Computed values

Calculations on monoclinic HfS$_4$Sn (space group C2/m) with rev-vdW-DF2 yield a K$_0$ of 39 GPa.
With PET-OMat-S (machine-learned potential), we obtain for Ti2PtAl3 (space group P3m1) a K$_0$ of 111 GPa.
Calculations on orthorhombic calcium selenogallate (space group Cccm) with DFT-PBEsol yield a K$_0$ of 37 GPa.
Calculations on tetragonal CLaMo$_2$Sn$_2$ (space group P4/mmm) with DFT-PBEsol yield a K$_0$ of 147 GPa.
Calculations on rhombohedral AlBaCaPt (space group R3m) with SevenNet-l3i5 (machine-learned potential) yield a K$_0$ of 8 GPa.
Calculations on cubic In$_4$Mo (space group Im-3m) with MACE-MPA-0 (machine-learned potential) yield a K$_0$ of 73 GPa.
Calculations on monoclinic BrCl$_3$S$_2$Sr$_4$ (space group Cm) with DFT-PBEsol yield a K$_0$ of 15 GPa.
With PET-OMat-S (machine-learned potential), we obtain for CoAuSn4 (space group P4/mmm) a K$_0$ of 68 GPa.
Calculations on Na3AuSe2 (space group R-3c) with WC yield a K$_0$ of 26 GPa.
With SevenNet-0 (machine-learned potential), we obtain for orthorhombic CuIrPt$_2$ (space group Pmmm) (remark: doubtful: it relaxed to a cell whose proportions differ from the given one's by over 8%) a K$_0$ of 238 GPa.
Calculations on tetragonal CuGaHg$_2$Se$_4$ (space group I-4) with SevenNet-l3i5 (machine-learned potential) yield a K$_0$ of 50 GPa.
With vdW-DF3-opt2, we obtain for RbVN2 (space group Fd-3m) a K$_0$ of 110 GPa.
With PET-OMat-S (machine-learned potential), we obtain for tetragonal AlCuIn$_4$S$_8$ (space group P-42m) a K$_0$ of 34 GPa.
With DFT-PBEsol, we obtain for tetragonal AlCo$_4$Ga$_5$Rh$_2$ (space group I4/mmm) a K$_0$ of 203 GPa.
With DFT-PBEsol, we obtain for tetragonal Cd$_2$Cu (space group P4/mmm) a K$_0$ of 87 GPa.
Calculations on SrCa4S5 (space group C2/m) with MACE-MPA-0 (machine-learned potential) yield a K$_0$ of 55 GPa.
Calculations on LiAlSiSe<sub>4</sub> (space group I-4, No. 82) with DFT-PBEsol yield a K$_0$ of 30 GPa.
Calculations on orthorhombic AuInSb$_2$ (space group Cmmm) with PET-MAD-S 1.6 (machine-learned potential) yield a K$_0$ of 46 GPa.
With rVV10, we obtain for ZrVSe2Te2 (space group P2/m) a K$_0$ of 35 GPa.
With DFT-r2SCAN, we obtain for cubic barium fluoride (started as fluorite) a K$_0$ of 62 GPa. Measurements on it find a bulk modulus of 58.06 GPa (298 K, ultrasonic).
With DFT-r2SCAN, we obtain for tetragonal Mg$_4$SSe$_2$Te (space group P-4m2) a K$_0$ of 49 GPa.
With PET-OMAD-S (machine-learned potential), we obtain for orthorhombic Mo$_2$P$_4$TaZr (space group Pmm2) a K$_0$ of 188 GPa.
With MACE-MPA-0 (machine-learned potential), we obtain for orthorhombic AlMo$_2$Ru (space group Immm) a K$_0$ of 266 GPa.
Calculations on orthorhombic B$_4$TiY (space group Pmmm) with DFT-PBEsol yield a K$_0$ of 207 GPa.
With MACE-MPA-0 (machine-learned potential), we obtain for rhombohedral Cl$_6$GeNa$_2$Sr (space group R3) a K$_0$ of 22 GPa.
With PET-OMat-S (machine-learned potential), we obtain for hexagonal Nb$_2$ScZn$_6$ (space group P6/mmm) a K$_0$ of 108 GPa.
With DFT-PBEsol, we obtain for monoclinic As$_3$Cs$_4$PSi$_2$ (space group Cm) a K$_0$ of 18 GPa.
Calculations on rhombohedral CaGaGePd (space group R3m) with PET-MAD-S 1.6 (machine-learned potential) yield a K$_0$ of 70 GPa.
Calculations on monoclinic CdPb$_3$Sn$_2$Te$_6$ (space group C2/m) with MACE-MPA-0 (machine-learned potential) yield a K$_0$ of 38 GPa.
Calculations on monoclinic Sb$_4$V (space group C2/c) with DFT-r2SCAN (remark: doubtful: it relaxed to a cell whose proportions differ from the given one's by over 8%) yield a K$_0$ of 49 GPa.
Calculations on monoclinic AgAuRb$_2$S$_2$ (space group C2/m) with DFT-PBEsol yield a K$_0$ of 16 GPa.
With PET-OMAD-S (machine-learned potential), we obtain for rhombohedral I$_6$InNa$_2$Y (space group R3) a K$_0$ of 13 GPa.